According to r2SCAN+rVV10, ordered SnS₁.₅Te₀.₅ (R3̄m) (remark: doubtful: it includes the strain energy of another functional's geometry) has an energy of formation of -0.44 eV/atom. At the r2SCAN level, ordered SnS₁.₂₅Te₀.₅Se₀.₂₅ (Cm) shows an energy of formation of -0.38 eV/atom. Experimentally, ZrTiO4 (alloy, Pbcn) has a formation enthalpy of -2024 kJ/mol (298 K, oxide-melt solution calorimetry). At the MACE-MPA-0 (machine-learned potential) level, ZrTiO4 (I41/a) shows an energy of formation of -3.34 eV/atom. According to PBE, PdAuSn₈ (C222) has an energy of formation of -0.15 eV/atom. At the PBEsol level, Zr6C5N (P-31m) shows an energy of formation of -0.94 eV/atom. According to revPBE, Ti₄NbN₅ (R3̄m) (remark: doubtful: it includes the strain energy of another functional's geometry) has an energy of formation of -1.40 eV/atom. According to PBEsol, CaSn₃Se₂S₂ (P4/mmm) has an energy of formation of -0.86 eV/atom. According to PBE, ordered In₀.₄Ga₀.₂Al₀.₄Sb (R3m) has an energy of formation of -0.13 eV/atom. At the MACE-MPA-0 (machine-learned potential) level, ZrGa₂ (Cmmm) shows an energy of formation of -0.58 eV/atom. At the PBE level, ordered SrBiO₂Br₀.₅Cl₀.₅ (Amm2) shows an energy of formation of -2.01 eV/atom. According to PBEsol, Mg₂Zn₃CdSSe₅ (P3m1) (remark: doubtful: it includes the strain energy of another functional's geometry) has an energy of formation of -0.81 eV/atom. According to PET-MAD-S 1.6 (machine-learned potential), Cd₂PI (P3m1) has an energy of formation of -0.38 eV/atom. According to PBEsol, ordered Mg₀.₄Zn₀.₆O (Cm) has an energy of formation of -1.97 eV/atom. According to PBEsol, CaY₂Te₃Se (Pm) has an energy of formation of -1.58 eV/atom. According to LDA, Mo₆C₅ (C2/m) (remark: doubtful: it includes the strain energy of another functional's geometry) has an energy of formation of -0.06 eV/atom. At the PBE+D3 level, In₃AlGa₂Zn₃O₁₂ (Cm) (remark: doubtful: it includes the strain energy of another functional's geometry) shows an energy of formation of -1.82 eV/atom. Experiment gives H2CoO2 (P-3m1) a formation enthalpy of -539.7 kJ/mol (pink, 298.15 K). According to rev-vdW-DF2, H2CoO2 (P-3m1) has an energy of formation of -0.86 eV/atom. When AgInTe2 (I-42d) is measured, the formation enthalpy is -123 kJ/mol. According to PW91, AgInTe₂ (R3m) (remark: doubtful: it includes the strain energy of another functional's geometry) has an energy of formation of -0.02 eV/atom. Measurements on InTe (I4/mcm) find a formation enthalpy of -17.2 kcal/mol (298 K). According to r2SCAN+rVV10, InTe (P6₃/mmc) has an energy of formation of -0.44 eV/atom. According to PBE, LiBeIrCu (F-43m) (remark: doubtful: it includes the strain energy of another functional's geometry) has an energy of formation of -0.20 eV/atom. At the PBE level, HfTaC₂ (P4/mmm) (remark: doubtful: it includes the strain energy of another functional's geometry) shows an energy of formation of -0.83 eV/atom. At the LDA level, ordered MoS₀.₂₅Se₀.₂₅Te₁.₅ (Pm) shows an energy of formation of -0.36 eV/atom. At the PET-OMat-S+D3(BJ) (machine-learned potential) level, a two-dimensional (2D) nanosheet of Bi₂InSbTe₃Se₃ (Cm) (1 layer) shows an energy of formation of -0.21 eV/atom. According to PBEsol, MgCdZn2Si2O8 (C2) has an energy of formation of -2.20 eV/atom.